With DD-PBE0, we obtain for LaNbO4 (space group C2/m) a calculated Eg of 5.36 eV. In the lab, LaNbO4 (monoclinic fergusonite, C2/c) shows a band gap of 4.35 eV (powder, UV-vis diffuse reflectance). With SCAN0, we obtain for BaO6V2 (space group #12) a calculated Eg of 5.43 eV. Calculations on CaGeMg (space group #216) with r²SCAN yield an electron band mass of 0.36 m_e. With r²SCAN, we obtain for CaGeIn4Se8 (space group R3m) (remark: without LO-TO splitting) a maximum zone-center phonon frequency (no LO-TO splitting) of 245 1/cm. Calculations on As2Mg2O8Sr (space group #148) with AM05 yield a calculated minimum vertical band gap of 3.760 eV. With PET-OMat-S+D3(BJ) (machine-learned potential), we obtain for Br6LuRb3 (space group #148) a formation energy per atom of -2.09 eV/atom. With PET-OMAD-S (machine-learned potential), we obtain for Ge2Ru (space group #12) (at 5 GPa) (remark: without LO-TO splitting) a maximum zone-center phonon frequency (no LO-TO splitting) of 349 1/cm. With PBEsol, we obtain for LaNbS4 (space group #15) a volume of 22.6 Å^3/atom. Calculations on AuCNb2 (space group #160) with PET-OMAD-S (machine-learned potential) yield a G_Hill of 65.29 GPa, an E_Hill of 175.6 GPa, a C11 of 264.0 GPa, a C12 of 125.7 GPa, a C13 of 156.5 GPa and a C33 of 297.9 GPa. Calculations on Li2MgS4Sn (space group #121) with HSE06 yield a volume of 22.1 Å^3/atom. With HSE06, we obtain for AgInMg2Se4 (space group #121) (at 1 GPa) a calculated Eg of 2.25 eV. With r²SCAN, we obtain for CdPb3S2Se2 (space group #160) (+2.4% shear strain between [11-20] and [1-100]) a total energy per atom referenced to zero strain of 0.912 meV/atom and a σ_shear of 0.463 GPa. Calculations on Nb5Ni (space group #65) (+2% biaxial strain in the (001) plane) with MACE-MPA-0 (machine-learned potential) yield a total energy per atom referenced to zero strain of 9.210 meV/atom and a mean in-plane stress σ∥ (positive = tensile) of 4.241 GPa. With PBEsol, we obtain for Cd2SiS4 (space group I-42m) (remark: without LO-TO splitting) a maximum zone-center phonon frequency (no LO-TO splitting) of 524 1/cm. With r2SCAN+rVV10, we obtain for AgAl2CuSe4 (space group #121) a hole effective mass (harmonic mean over directions) of 0.405 m_e. Calculations on ZnTa2O6 (space group Imm2) with PBEsol (remark: doubtful) yield an electron band mass of 0.79 m_e.